ScPd4AlGa2 in P4/mmm | HSE06 (remark: without LO-TO splitting) | highest optical phonon frequency at Γ: 264 cm⁻¹
CuWTi2 in P4/mmm | PBEsol (remark: without LO-TO splitting) | highest optical phonon frequency at Γ: 297 cm⁻¹
Bi3GaMn2 in P-4m2 | HSE06 (remark: without LO-TO splitting) | highest optical phonon frequency at Γ: 143 cm⁻¹
Cu8TiZrSc2 in I4/mmm, in the unit cell of Sc2ZrTiAg8 | PBEsol (remark: without LO-TO splitting) | highest optical phonon frequency at Γ: 186 cm⁻¹
BiPbCu in F-43m, under 3 GPa pressure | LDA (remark: without LO-TO splitting) | highest optical phonon frequency at Γ: 119 cm⁻¹
GaSb, shear strain of +1.2% between the [001] and [110] directions | PBEsol (remark: without LO-TO splitting) | highest optical phonon frequency at Γ: 220 cm⁻¹; vs observed: GaSb (F-43m): highest zone-centre phonon = 226 cm⁻¹ (by Raman scattering, on a bulk sample)
Sc2AgRbS4 in P-6m2, in the unit cell of RbKSc2S4 | PBEsol (remark: without LO-TO splitting) | highest optical phonon frequency at Γ: 345 cm⁻¹
Ag6AsPS8 in Pm, -0.8% uniaxial deformation along [100] | PBEsol (remark: without LO-TO splitting) | highest optical phonon frequency at Γ: 501 cm⁻¹
AlAuLiCa in Cmc2_1 | PET-OMat-S (machine-learned potential) (remark: without LO-TO splitting) | highest optical phonon frequency at Γ: 363 cm⁻¹
SnPb3STeSe2 in Pmm2, +1% uniaxial strain along [100] | r2SCAN (remark: without LO-TO splitting) | highest optical phonon frequency at Γ: 199 cm⁻¹
EuSb2O4I in P4/mmm | MACE-MPA-0 (machine-learned potential) (remark: without LO-TO splitting) | highest optical phonon frequency at Γ: 470 cm⁻¹
Zn2IrGe in P6_3/mmc | HSE06 (remark: without LO-TO splitting) | highest optical phonon frequency at Γ: 273 cm⁻¹